Q: What does PBE+D3(BJ) give for InTe (P6_3/mmc)?
A: The bulk modulus B is 23 GPa.
Experimentally, InTe (I4/mcm) has a bulk modulus of 28.7 GPa (high-pressure diffraction).

Q: What does MACE-MPA-0 (machine-learned potential) give for cubic ScN?
A: The bulk modulus B is 192 GPa.
In the lab, it shows a bulk modulus of 221 GPa (powder, synchrotron XRD in a diamond anvil cell to 53.9 GPa).

Q: What does PET-OMat-S (machine-learned potential) give for KGdRu2S6 (P4/mmm)?
A: The bulk modulus B is 90 GPa.

Q: What does PBEsol give for hexagonal InGaO3 (P63/mmc)?
A: The bulk modulus B is 186 GPa.